| crystal | space group | system | measured | method | remark | result |
|---|---|---|---|---|---|---|
| GeSeO | P31, No. 144 | - | - | r2SCAN | - | conduction-band effective mass 0.37 m_0 |
| magnesium yttrium nitride (Mg2Y6N) | Fm-3m, No. 225 | - | - | HSE06 | - | Poisson's ratio νH in the Hill approximation 0.201; longitudinal wave speed cL in a polycrystal 5.086 km/s; transverse elastic wave velocity in the polycrystal 3.113 km/s; Debye temperature derived from elastic moduli 341.5 K |
| anosovite-type tantalum(V) nitride | - | -3% strain applied along the [100] axis | - | HSE06@PBE | - | computed direct band gap 2.723 eV |
| BaCdAsF | P4/nmm, No. 129 | in the BaCdSbF lattice | - | r2SCAN | - | mean NN distance 2.785 Å; average As-site bond length (4 nearest neighbors) 2.845 Å |
| Pd-Ag-Au compound Pd4AgAu2 | C2, No. 5 | Imm2-type ordering | - | PBEsol | - | average DOS within approximately ±0.4 eV of the Fermi level 1.067 states/eV per atom; ΔE vs. C2/c order 4.896 meV/atom |
| vysotskite (PdS) | P42/m | -1.2% uniaxial strain along [100] | unstrained PdS (P42/m): band gap 1.6 eV | HSE06 | - | computed direct band gap 1.086 eV; strain-induced change in total energy 0.951 meV/atom; stress along the uniaxial loading direction (positive for tension) -1.412 GPa |
| Ta-Ni compound TaNi | Pm-3m, No. 221 | - | - | LDA | - | computed VBM–CBM gap 0.0 eV |
| C10H24Cu2N4O8 | P-1, No. 2 | at a pressure of 4 GPa | - | TPSS | not the ground state | computed VBM–CBM gap 0.3 eV |
| Ba-Rh-Zn compound BaRh3Zn2 | P6/mmm, No. 191 | -2.4% equibiaxial strain in (0001) | - | r²SCAN+SOC | - | average volume per atom 18 Å³ per atom |
| RbTaO3 | Pm-3m | - | RbTaO3 (C2/m): volume 16.53 Å³/atom (diffraction) | LDA | - | average volume per atom 13 Å³ per atom |
| wolframite-type nickel molybdate | - | -2% equibiaxial strain in (001) | unstrained NiMoO4 (C2/m): ordered moment 1.45 μB (for Ni, 1.5 K, neutron powder diffraction) | HSE06 | - | largest atomic spin magnetic moment 1.718 μB; strain-induced change in total energy 8.169 meV/atom; average in-plane normal stress (+ tensile, − compressive) -6.038 GPa |
| Zr-Ti-V-Bi compound Zr4Ti2VBi | Amm2, No. 38 | - | - | r²SCAN+SOC | - | average DOS within approximately ±0.2 eV of the Fermi level 1.133 states/eV per atom |